{"formula": "Mg2Hg3STe4", "sg": "R3m", "xc": "PET-OMat-S (machine-learned potential)", "bulk modulus B_0 [GPa]": 35}
{"formula": "AgLaY", "sg": "Cmcm", "xc": "PET-MAD-S 1.6 (machine-learned potential)", "bulk modulus B_0 [GPa]": 38}
{"formula": "orthorhombic Ta2NiIrPt2Zn2", "sg": "C222, No. 21", "xc": "HSE06", "bulk modulus B_0 [GPa]": 235}
{"formula": "Ba3OS2", "sg": "P-3m1", "xc": "SevenNet-0 (machine-learned potential)", "bulk modulus B_0 [GPa]": 50}
{"formula": "trigonal SnSi5", "sg": "P3m1, No. 156", "xc": "GFN1-xTB (tight binding)", "bulk modulus B_0 [GPa]": 76}
{"formula": "Al3P2As", "sg": "P3m1", "xc": "GFN1-xTB (tight binding)", "bulk modulus B_0 [GPa]": 69}
{"formula": "zinc-blende GaN", "sg": "F-43m", "case": "at 6 GPa", "xc": "PBEsol", "bulk modulus B_0 [GPa]": 214, "experimental value": "GaN (wurtzite, P63mc) at ambient pressure: bulk modulus 195 GPa"}
{"formula": "scheelite ScVO4", "xc": "r2SCAN", "bulk modulus B_0 [GPa]": 175, "experimental value": "ScVO4 (zircon, I41/amd): bulk modulus 178 GPa (300 K, high-pressure powder XRD)"}
{"formula": "trigonal Nb4Ta3Mo2", "sg": "P-3m1, No. 164", "xc": "PBEsol", "bulk modulus B_0 [GPa]": 210}
{"formula": "cubic Sm2Rh6BC", "sg": "Fm-3m, No. 225", "xc": "PET-OMat-S (machine-learned potential)", "bulk modulus B_0 [GPa]": 187}
{"formula": "monoclinic KNaYScSe4", "sg": "P2/m, No. 10", "xc": "PBEsol", "bulk modulus B_0 [GPa]": 42}
{"formula": "hexagonal Ba2Zn2Sb2O", "sg": "P6_3/mmc, No. 194", "xc": "PET-OMAD-S (machine-learned potential)", "bulk modulus B_0 [GPa]": 47}
{"formula": "rhombohedral Sc2InO", "sg": "R-3m, No. 166", "xc": "HSE06", "bulk modulus B_0 [GPa]": 108}
{"formula": "Cs2RbIrO6", "sg": "Fm-3m", "xc": "MACE-MPA-0+D3(BJ) (machine-learned potential)", "bulk modulus B_0 [GPa]": 31}
{"formula": "Co4GaAlSn2", "sg": "Pmmm", "xc": "PET-OMat-S (machine-learned potential)", "bulk modulus B_0 [GPa]": 143}
{"formula": "tetragonal BaMgCuAs2", "sg": "I-4m2, No. 119", "xc": "PET-OMAD-S (machine-learned potential)", "bulk modulus B_0 [GPa]": 53}
{"formula": "trigonal MgGeN2", "sg": "P3m1, No. 156", "xc": "LDA", "bulk modulus B_0 [GPa]": 148}
{"formula": "rhombohedral AlB6N4P3", "sg": "R3m, No. 160", "xc": "PBEsol", "bulk modulus B_0 [GPa]": 208}
{"formula": "monoclinic NaTl4Br3I2", "sg": "C2/m, No. 12", "xc": "PET-MAD-S 1.6 (machine-learned potential)", "bulk modulus B_0 [GPa]": 14}
{"formula": "cubic MgPtSi", "sg": "F-43m, No. 216", "xc": "PBEsol+SOC", "bulk modulus B_0 [GPa]": 122}
{"formula": "rhombohedral Zr2V3Cr", "sg": "R-3m, No. 166", "xc": "MACE-MPA-0 (machine-learned potential)", "remark": "doubtful: it relaxed to a cell whose proportions differ from the given one's by over 8%", "bulk modulus B_0 [GPa]": 135}
{"formula": "orthorhombic ordered In0.5Ga0.5S", "sg": "Pmn2_1, No. 31", "xc": "LDA", "bulk modulus B_0 [GPa]": 43}
{"formula": "hexagonal Sc4SnB2Se", "sg": "P-6m2, No. 187", "xc": "PBEsol", "bulk modulus B_0 [GPa]": 88}
{"formula": "tetragonal ordered Sc0.25In0.25Al0.5N", "sg": "P-4m2, No. 115", "xc": "SevenNet-0 (machine-learned potential)", "bulk modulus B_0 [GPa]": 166}
{"formula": "Ag4Hg2Si2Te5Se3", "sg": "P1", "xc": "MACE-MPA-0 (machine-learned potential)", "bulk modulus B_0 [GPa]": 36}
{"formula": "orthorhombic BeZnS2", "sg": "Pmn2_1, No. 31", "xc": "PET-OMat-S+D3(BJ) (machine-learned potential)", "bulk modulus B_0 [GPa]": 86}
{"formula": "tetragonal ZrCuGe", "sg": "P4/nmm, No. 129", "xc": "SevenNet-l3i5 (machine-learned potential)", "bulk modulus B_0 [GPa]": 139}
{"formula": "tetragonal ZrW2Si2", "sg": "P4/mbm, No. 127", "xc": "PBEsol", "bulk modulus B_0 [GPa]": 207}
{"formula": "tetragonal HfZnAl2", "sg": "I4/mmm, No. 139", "xc": "SevenNet-l3i5 (machine-learned potential)", "bulk modulus B_0 [GPa]": 99}
{"formula": "orthorhombic AgMg3Zn2", "sg": "Amm2, No. 38", "xc": "MACE-MPA-0 (machine-learned potential)", "bulk modulus B_0 [GPa]": 48}
{"formula": "monoclinic LaInSe3", "sg": "P2_1/m, No. 11", "xc": "r2SCAN", "bulk modulus B_0 [GPa]": 39}
{"formula": "ScZrSi4", "sg": "F-43m", "xc": "PBEsol", "bulk modulus B_0 [GPa]": 125}